vulcanite copper monotelluride | rev-vdW-DF2 | volume 22.5 Å³ per atom [experimental value: volume = 21.37 Å³/atom (diffraction)]
indium gallium selenide InGaSe<sub>2</sub> in P6<sub>3</sub>mc | PET-MAD-S 1.6+D3(BJ) (machine-learned potential) (remark: without LO-TO splitting) | highest zone-center phonon frequency 269 cm⁻¹
zinc-blende CdS in F-43m | LAK | volume 26.7 Å³ per atom [experimental value: volume = 24.81 Å³/atom (diffraction)]
Ti-Ru-Ni-Ga compound TiRuNiGa in P4mm | PBEsol | density of states within about 0.2 eV of the Fermi level 0.387 states/eV per atom
HfNbCN in R3m, neutral Nb vacancy, 28-atom cell, from the pure elements | PW91 (remark: doubtful: it includes the strain energy of another functional's geometry) | formation energy 3.02 eV
lutetium vanadium sulfide LuVS<sub>4</sub> in I4<sub>1</sub>/amd, hafnium-for-vanadium substitution, 1 in 6 | PBEsol | lattice constant a 8.737 Å | lattice constant c 7.192 Å | mean distance from the doped site to its 4 nearest neighbours 2.315 Å | change in volume per atom 2.190 %
2H-germanium carbide, (10-10) facet, 14.0 Å film, hydrogen-capped | PBEsol | ionization potential 4.34 eV
CdMgSSe in P3m1, (11-20) facet, 8.3 Å film | HSE06@PBE | calculated smallest direct gap 3.257 eV
Pt-Al compound Pt<sub>2</sub>Al<sub>3</sub> in P-3m1, palladium-for-platinum substitution, 1 in 12 | PBE | density of states within about 0.4 eV of the Fermi level 0.196 states/eV per atom
alpha-Sr<sub>2</sub>VO<sub>4</sub> in I4/mmm, (001) facet, 12.6 Å film | r2SCAN | net magnetic moment 0.14 μB per atom
manganese ruthenium phosphide MnRuP<sub>2</sub> in Pmc2<sub>1</sub>, (010) facet, 12.2 Å film | r2SCAN+rVV10 (remark: doubtful) | work function 4.24 eV
Ta<sub>2</sub>O<sub>5</sub> (tantalum pentoxide) in Pmmn, (010) facet, 13.0 Å film | PBE (remark: doubtful: it includes the strain energy of another functional's geometry) | surface energy 0.60 J/m²
magnesium indium aluminum oxide Mg<sub>2</sub>InAl<sub>3</sub>O<sub>8</sub> in R-3m, neutral antisite indium on the aluminum sublattice, 28-atom cell, from the pure elements | MACE-MPA-0 (machine-learned potential) | formation energy 4.49 eV
WMo3Te8 in Imm2, neutral Te vacancy (site 4 of 4), 24-atom cell, from the pure elements | SCAN (remark: doubtful: it includes the strain energy of another functional's geometry) | formation energy 2.93 eV
LaNbO<sub>4</sub> (lanthanum niobate) in I4<sub>1</sub>/a, (001) facet, 11.5 Å film | WC | ionization potential 6.71 eV
monoclinic lanthanum tantalate | LDA | lattice constant a 7.534 Å | lattice constant b 5.491 Å | lattice constant c 7.737 Å | density 8.113 g/cm³ | mean distance to the nearest neighbour 2.018 Å | β of the conventional cell 100.9 ° [experimental value: a = 7.701, b = 5.561 Å (monoclinic P21/c, ceramic, powder XRD, on the paper's own axes)]